Calculated properties

tetragonal CoPd4 [I4/m], opposite spins on successive (001) layers / DFT (PBEsol) / net spin moment: 0.00 μ_B/atom
monoclinic Sn2C7Si [Cm] / PET-OMAD-S (machine-learned potential) / Voigt–Reuss–Hill shear modulus: 123.7 GPa / VRH-averaged elastic modulus E: 306.1 GPa / Poisson's ratio (Voigt–Reuss–Hill average): 0.238 / polycrystalline P-wave velocity: 7.940 km/s / speed of sound (shear waves, polycrystal): 4.656 km/s / Debye characteristic temperature from elastic data: 709.1 K
orthorhombic TiAu4 [Pnma], (001) in-plane biaxial strain of -0.75% / SG4 / DOS near E_F (about ±0.4 eV): 0.450 states/eV per atom
tetragonal Mg3BN3 [P4/mmm], +2% equibiaxial strain in (001), other strain components zero / MACE-MPA-0 (machine-learned potential) / E_strain: 5.877 meV atom⁻¹ / average of the two in-plane principal stresses (tension taken as positive): 4.208 GPa
monoclinic Tl2PdHg2Cl8 [C2/m] / r²SCAN+rVV10 / mean atomic volume: 26.1 Å³/atom; vs lab value: volume 27.05 Å³/atom (diffraction)
Pt8GaGe2 [Immm] / DFT (r2SCAN) / calculated bandgap energy: 0.00 eV
rhombohedral Lu2SnSe [R-3m] / DFT (PBEsol) / DOS near E_F (about ±0.2 eV): 0.417 states/eV per atom / avg. Fermi velocity v_F: 4.462 10⁵ m/s / Voigt–Reuss–Hill shear modulus: 24.59 GPa / VRH-averaged elastic modulus E: 65.69 GPa / elastic tensor component C11: 82.98 GPa / elastic tensor component C12: 50.77 GPa
Nb5Sn3C [P63/mcm] / SevenNet-0 (machine-learned potential) / elastic tensor component C44: 37.88 GPa / Poisson's ratio (Voigt–Reuss–Hill average): 0.414 / polycrystalline P-wave velocity: 4.261 km/s / speed of sound (shear waves, polycrystal): 1.629 km/s / Debye characteristic temperature from elastic data: 209.8 K
Pb2FeBiO6 [Fm-3m], on the lattice of Ba2FeBiO6 / AM05 / net spin moment: 0.30 μ_B/atom
cubic PtSbSe [P213] / DFT (r2SCAN) / K_0: 108 GPa
monoclinic NbCo2 [C2/m] / PET-OMat-S (machine-learned potential) / Voigt–Reuss–Hill shear modulus: 85.43 GPa / VRH-averaged elastic modulus E: 225.2 GPa / Poisson's ratio (Voigt–Reuss–Hill average): 0.318 / polycrystalline P-wave velocity: 5.950 km/s / speed of sound (shear waves, polycrystal): 3.075 km/s / Debye characteristic temperature from elastic data: 436.9 K; vs lab value: NbCo2 (MgCu2 type, Fd-3m): Debye temperature 495 K (calorimetric, extrapolated to 0 K); NbCo2 (Fd-3m): Young's modulus 290 GPa (nanoindentation)
orthorhombic Sr3MnN3 [Cmcm] / N12 / maximum spin magnetic moment on a single atom: 1.503 μ_B
S [P21/c], -3.6% uniaxial strain along [001] / r²SCAN+D3(BJ) / directionally averaged hole effective mass (harmonic mean): 1.230 m_0 / E_strain: 1.500 meV atom⁻¹ / uniaxial stress (tension positive): -0.480 GPa
rhombohedral B2PAs [R3m], (10-10) in-plane biaxial strain of +1.2% / DD-PBE0 / calculated bandgap energy: 1.46 eV
tetragonal Ni4Al3 [I4/mmm] / DFT (r2SCAN) / DOS near E_F (about ±0.2 eV): 0.587 states/eV per atom
trigonal Ti2NbSe3Te3 [P3m1] / r²SCAN+rVV10 / DOS near E_F (about ±0.2 eV): 0.518 states/eV per atom
NiAs-type BeTe [P63/mmc] / AM05 / ΔE_f: 0.10 eV/atom
tetragonal MnPd3PtNi3 [P-4m2], at the lattice parameters of MnFe3PtNi3 / DFT (PBEsol) (remark: doubtful) / net spin moment: 0.61 μ_B/atom
C6H12N2O4Sn [C2/c] / optB88-vdW (remark: doubtful) / electron effective mass m*: 7.29 m_0
VFeCoGa [F-43m], -1.6% uniaxial strain along [001] / DFT (r2SCAN) (remark: doubtful) / net spin moment: 0.26 μ_B/atom
tetragonal EuCuTeF [P4/nmm] / DFT (r2SCAN) / net spin moment: 1.75 μ_B/atom
ZrTa7C4 [Pm] / DFT (PBEsol) / ΔE_f: -0.63 eV/atom
tetragonal KLiZnTe2 [I-4m2] / DFT (PBEsol) / total (electronic + ionic) dielectric constant: 12.6
monoclinic Cs2Pt4SeS5 [Cm] / evGW0@r²SCAN / calculated E_g (direct): 2.317 eV
hexagonal BaSn [P63/mmc] / SCAN / calculated bandgap energy: 0.00 eV
orthorhombic PbSi6C3Ge4 [Imm2] / GFN1-xTB (tight binding) / DOS near E_F (about ±0.4 eV): 0.220 states/eV per atom
rhombohedral Ti2GaN [R-3m] / DFT (PBEsol) / lowest optical phonon frequency at Γ (imaginary shown as negative): 133.1 cm-1
orthorhombic ScPtAuCu [Pmmm], (001) in-plane biaxial strain of +0.75% / DFT (r2SCAN) / mean atomic volume: 16.0 Å³/atom
trigonal Zr2Sn3S2Se8 [P3m1] / HSE06+D3 / calculated bandgap energy: 1.10 eV
trigonal LiGeBiSe3 [P3m1] / rev-vdW-DF2 / ΔE_f: -0.59 eV/atom
trigonal PbHgSe2 [P3m1] / hybrid DFT (HSE06) / calculated E_g (direct): 1.145 eV
cubic Co4CuSe8 [F-43m] / DFT (PBEsol) / mean atomic volume: 17.9 Å³/atom